tetragonal Ir4Nb3Zn (#123) by r²SCAN => DOS within ~0.4 eV of EF 0.743 states/eV per atom
tetragonal Ag4ScY(101) (#123), 10.0 Å thick by vdW-DF3-opt2 (remark: doubtful: it includes the strain energy of another functional's geometry) => surface energy σ 1.5 J/m²
orthorhombic ordered GaP0.5As0.5 (#26) by MACE-MPA-0 (machine-learned potential) => V/N 22 Å3/atom
tetragonal Al5RhY (#123) by PET-OMat-S (machine-learned potential) => incompressibility 91 GPa
Co5Ir7 (Cmmm) by r²SCAN => total magnetic moment per atom 0.8 μB/atom
Zn3Ta2O8 (C2/c), Cu substituting for Zn (site 2 of 2), 1 in 6 by PBEsol => energy of substitution 2.6 eV
monoclinic S5SeSn2Zr (#8), isolated sheet, 2-layer-thick film by HSE06+D3 => conduction band minimum below the vacuum level 5.4 eV
tetragonal Al2As3B(100) (#119), 3.8 Å thick by SCAN+rVV10 => valence band maximum below the vacuum level 5.2 eV
orthorhombic KNaPdSe2(110) (#36), 3.6 Å thick by HISS (remark: doubtful: it includes the strain energy of another functional's geometry) => surface energy σ 0.6 J/m²
monoclinic Rh4SbSn3 (#6), neutral interstitial boron atom, supercell size: 32 atoms, reference: pure elements by N12 (remark: doubtful: it includes the strain energy of another functional's geometry) => formation enthalpy 0.2 eV
monoclinic HfTa2Te6 (#12), isolated sheet, 2-layer-thick film by HSE06+D3(BJ) => DOS within ~0.2 eV of EF 0.432 states/eV per atom
γ-gallium selenide (#160) by HSE06+D3(BJ) => theoretical widest gap in the density of states around EF 1.704 eV, theoretical HOMO-LUMO energy gap ΔEHL 1.704 eV [measured: band gap 2.0 eV]
tetragonal Pd3Ta2(110) (#139), 4.0 Å thick by r²SCAN => workfunction 4.2 eV
Hg3Te2Cl2 (I213), As substituting for Te, 1 in 8 by DD-RSH-CAM (remark: doubtful) => theoretical widest gap in the density of states around EF 1.525 eV [measured: undoped Hg3Te2Cl2 (I213): band gap 3.0 eV]
Ag2Cu3F8 (C2/m) by optPBE-vdW => total magnetic moment per atom 0.2 μB/atom
orthorhombic RbI3 (rubidium triiodide) (#62), rubidium-site calcium, substituted fraction x = 1/8 by optB88-vdW (remark: doubtful: it includes the strain energy of another functional's geometry) => energy of substitution -0.5 eV
hexagonal BaSnZn (#194) by PBEsol => V/N 30 Å3/atom [measured: volume 31.37 Å³/atom (diffraction)]
tetragonal NbSnTa(110) (#107), 12.4 Å thick by HSEsol => workfunction 4.4 eV
monoclinic NiSi4Ti (#12), neutral silicon on the nickel site, calculated in a cell of 36 atoms by r²SCAN => DOS within ~0.4 eV of EF 0.385 states/eV per atom
tetragonal AuCu2GaS4 (#121), sulfur-site arsenic, substituted fraction x = 1/16 by PBEsol => DOS within ~0.4 eV of EF 0.537 states/eV per atom
tetragonal Ba2S (#129) by r²SCAN => DOS within ~0.4 eV of EF 0.760 states/eV per atom
trigonal Co4NbW (#164) by r²SCAN => DOS within ~0.4 eV of EF 1.414 states/eV per atom
orthorhombic CGeSi5Sn (#16) by r²SCAN-L => ΔEf 0.3 eV per atom
CrLiSe2, film, in (11-20) orientation,, slab thickness ca. 7 Å, Miller indices {110} referred to the underlying cubic lattice by EV93 => total magnetic moment per atom 0.8 μB/atom
hexagonal lithium iodate(10-10), 4.7 Å thick by SCAN => conduction band minimum below the vacuum level 1.7 eV
cubic GePtRh (#216), rhodium-site nickel, substituted fraction x = 1/8 by SevenNet-l3i5 (machine-learned potential) => energy of substitution 0.4 eV
A15 V3Au (Pm-3n), Mo substituting for Au, 1 in 8 by PBEsol => energy of substitution -0.2 eV
hexagonal Bi3OSe3 (#176), neutral bismuth vacancy, supercell size: 28 atoms, reference: pure elements by r²SCAN+SOC (remark: doubtful: it includes the strain energy of another functional's geometry) => formation enthalpy 0.4 eV
orthorhombic AlLuPt (#62), lutetium-site zirconium, substituted fraction x = 1/8 by HSE06 => energy of substitution 0.5 eV
Fr2HgF2Cl2 (I4/mmm), (100) surface, 5.0 Å film by HISS => theoretical lowest direct band-gap energy E_dir 5.709 eV
stannite-type Cu2SiTe4Zn, zinc-site silver, substituted fraction x = 1/4 by r²SCAN => lattice parameter a 5.994 Å, unit-cell edge length c 11.90 Å, mean distance between the dopant and its 4 nearest neighbours 2.739 Å, volume change per atom 0.522 %
monoclinic MgO8Ta2Zr (#3), oxygen-site fluorine (site 2 of 4), substituted fraction x = 1/16 by r²SCAN (remark: doubtful: differences from other cells or methods may come from unequal k-meshes, smearings or other settings) => maximum local spin moment 0.263 Bohr magnetons